At the MS2 level, Sn2Au3Co3 (space group P-6m2, No. 187) (under biaxial strain of +3% in the (0001) plane) shows a net magnetic moment of 0.66 μB/atom.
At the DFT-r2SCAN level, Sn2CdO3 (space group C2/m, No. 12) (uniaxial strain ∥ [010]: -2.4%) shows a longest distance from Sn to its first shell of neighbours of 2.214 Å and a mean transverse strain of 0.557 %.
According to DFT-HSE06, TiSi3O8 (space group C2, No. 5) has a computed band gap of 6.29 eV.
According to DFT (LDA), NiFe (space group Pm-3m, No. 221) has a net magnetic moment of 1.64 μB/atom. Measurements on Fe0.5Ni0.5 (alloy, Fm-3m) find a saturation moment per atom of 1.69 μB (experimental value quoted from Swartzendruber et al.).
At the DFT (LDA) level, Ga2BiN3 (space group P3m1, No. 156) shows a lowest optical phonon at the zone centre (negative if imaginary) of -47.53 cm⁻¹.
According to DFT-PBE, Pr2TiAlO6 (space group R-3) has a largest spin moment on one atom of 2.126 μB.
According to DFT-PBE, Pb2SeTe (space group P4/mmm, No. 123) has a lattice constant a of 4.532 Å, a lattice constant c of 6.408 Å, a density of 7.835 g/cm³, a mean distance to the nearest neighbour of 3.204 Å, a shortest distance from Se to its first shell of neighbours of 3.204 Å and a longest distance from Se to its first shell of neighbours of 3.205 Å.
At the DFT-r2SCAN level, TaSbO5 (space group P1) (P1 order with 67% unlike pairs) (remark: doubtful) shows a hole mass (harmonic mean over directions) of 2.139 m_e.
According to DFT-PBEsol, NiMoTi2Si4 (space group Pm, No. 6) ([010]–[001] shear strain: +2.25%) has a density of states within about 0.2 eV of the Fermi level of 0.387 states/eV per atom, an energy relative to the unstrained cell of 3.344 meV/atom and a shear stress of 3.432 GPa.
At the DFT-PBE level, a sheet of MoO3 (-1.2% biaxial strain in its plane) shows an ionization energy of 8.42 eV.
At the DFT-PBE level, InGaAlP3 (space group Cm) (Cm order with 57% unlike pairs) shows a volume of 22.6 Å³/atom.
According to DFT-PBEsol, MnTaSi (space group P-62m, No. 189) has a net magnetic moment of 0.21 μB/atom.
At the DFT-PBEsol level, CuAlAsCl (space group R3m) (+1.2% biaxial strain in the (0001) plane) shows a volume of 21.6 Å³/atom.
According to DFT-PBEsol, MnZnS2 (space group Cm) (+1.5% biaxial strain in the (001) plane, other dimensions held) has a net magnetic moment of 0.00 μB/atom.
According to HSE06@PBE, beta-Ge3N4 (space group P63/m) (+2.4% biaxial strain in the (0001) plane, other dimensions held) has a computed band gap of 2.75 eV.
According to DFT-PBE, CuBa (space group P63/mmc, No. 194) (under biaxial strain of +3.6% in the (11-20) plane) has a strain normal to the (11-20) plane of -1.559 %.
At the PET-OMat-S (machine-learned potential) level, ZnHg2Pd (space group Pmm2, No. 25) (under biaxial strain of -1.5% in the (001) plane) shows an energy relative to the unstrained cell of 1.375 meV/atom and a mean in-plane stress, positive in tension of -0.881 GPa.
According to DFT (LDA), AlBN2 (space group P-6m2, No. 187) (at p = 4 GPa) has a hole mass (harmonic mean over directions) of 1.670 m_e.
At the DFT-PBEsol level, CrNb2Hf2N5 (space group I4/mmm, No. 139) (under biaxial strain of -2.4% in the (001) plane) shows a net magnetic moment of 0.24 μB/atom.
At the MACE-MPA-0 (machine-learned potential) level, V3Mn3Si2 (space group Pm) shows a formation energy of -0.44 eV/atom.
At the PBE+U level, Mn3LiKO6 (space group C2, No. 5) (remark: doubtful) shows a mean electron effective mass of 3.64 m_e.
According to PBEsol+U, chromium(II) fluoride (space group P21/c, No. 14) (remark: doubtful) has a mean electron effective mass of 2.68 m_e.
According to PET-MAD-S 1.6 (machine-learned potential), PbSi3Ge4 (space group Pm) has a lowest optical phonon at the zone centre (negative if imaginary) of 32.85 cm⁻¹.
At the DFT-HSE06 level, SnPbTl2ICl5 (space group Pmmm, No. 47) (constrained to the Cs2PbSnICl5 lattice) shows a computed smallest direct gap of 1.921 eV.